First-principles data

[MACE-MPA-0 (machine-learned potential)] AgIn₂NiBiSb (space group C2, No. 5): volume = 23 Å³/atom
[DFT (r2SCAN)] Sn₅SSe₃Te (space group I4mm, No. 107): volume = 28 Å³/atom
[DFT (r2SCAN)] Ba₂NiCu (space group R3m, No. 160): volume = 34 Å³/atom
[DFT (r2SCAN)] Sc₃HfZr₂Ru₆ (space group Immm, No. 71): volume = 17 Å³/atom
[PET-MAD-S 1.6 (machine-learned potential)] Mg₂GeSe₄ (space group Fd3̄m, No. 227), at 4.5 GPa: volume = 22 Å³/atom
[N12] MgFe₂O₃ (space group C2/m, No. 12) (remark: not the ground state): volume = 9 Å³/atom
[Stillinger-Weber (force field)] Cd₄S₃Te (space group Pmn2₁, No. 31): volume = 27 Å³/atom
[DFT-PBEsol] RhSn₂ (space group I4/mcm, No. 140), +1% biaxial strain in the (001) plane: volume = 20 Å³/atom [expt.: unstrained RhSn2 (I4/mcm): volume 19.37 Å³/atom (diffraction)]
[DFT (r2SCAN)] Al₄NP₂Sb (space group P4̄m2, No. 115), -0.8% biaxial strain in the (110) plane: volume = 19 Å³/atom
[hybrid DFT (HSE06)] LaIrCuZn (space group R3m, No. 160): volume = 20 Å³/atom
[PET-OMat-S (machine-learned potential)] Al₆NP₂As₃ (space group P3m1, No. 156): volume = 20 Å³/atom
[DFT (r2SCAN)] Lu₂Zr₂O₇ (space group C2/m, No. 12): volume = 16 Å³/atom
[hybrid DFT (HSE06)] Zn₂Cd₄SeTe₅ (space group P3m1, No. 156), -3% biaxial strain in the (0001) plane: volume = 31 Å³/atom
[DFT (LDA)] GaBNP (space group Pmc2₁, No. 26): volume = 12 Å³/atom
[hybrid DFT (HSE06)] CsBaBr₃ (space group Pnma, No. 62): volume = 43 Å³/atom
[hybrid DFT (HSE06)] Ta₃Ni (space group Pm3̄n, No. 223): volume = 16 Å³/atom
[r2SCAN+SOC] BaPt4Al (space group F-43m): volume = 19 Å³/atom
[r2SCAN+rVV10] NbB2 (space group R-3m): volume = 11 Å³/atom
[DFT-PBEsol] SbAlPAs (space group P4̄m2, No. 115): volume = 26 Å³/atom
[r2SCAN+D3(BJ)] TiPt₂Se₄Te₂ (space group P3̄m1, No. 164): volume = 23 Å³/atom
[MS-PBEl] CaZnCuGe₂ (space group I4̄m2, No. 119): volume = 18 Å³/atom
[DFT-PBEsol] SrHg₃Ga (space group I4mm, No. 107): volume = 25 Å³/atom
[DFT (r2SCAN)] BaCu2Si2N (space group Fmmm): volume = 17 Å³/atom
[DFT-PBEsol] HgSc₄As₄Se (space group R3m, No. 160), +3% uniaxial strain along [11-20]: volume = 28 Å³/atom
[r2SCAN+D4] CdAl₄P₄Se (space group R3m, No. 160): volume = 22 Å³/atom
[r2SCAN+D3(BJ)-ATM] KRbH₂F₄ (space group I422, No. 97), at 8 GPa: volume = 12 Å³/atom
[DFT (r2SCAN)] LaAlGe (space group P6̄m2, No. 187): volume = 24 Å³/atom [expt.: LaAlGe (I41md): volume 23.23 Å³/atom (diffraction)]
[DFT (r2SCAN)] Ag₄Cd₂Si₂Se₇S (space group Pm, No. 6): volume = 25 Å³/atom
[TPSS] LaScGa₂ (space group Fm3̄m, No. 225): volume = 22 Å³/atom
[DFT (r2SCAN)] MgZn2S3 (space group P63mc): volume = 21 Å³/atom
[DFT (LDA)] NbSn₃S₂Se₆ (space group P3m1, No. 156) (remark: doubtful: it relaxed to a cell whose proportions differ from the given one's by over 8%): volume = 22 Å³/atom
[MS1] ferroelectric LiTaO₃, -3% uniaxial strain along [0001]: volume = 10 Å³/atom [expt.: unstrained LiTaO3 (R3c): volume 10.57 Å³/atom (293 K, diffraction)]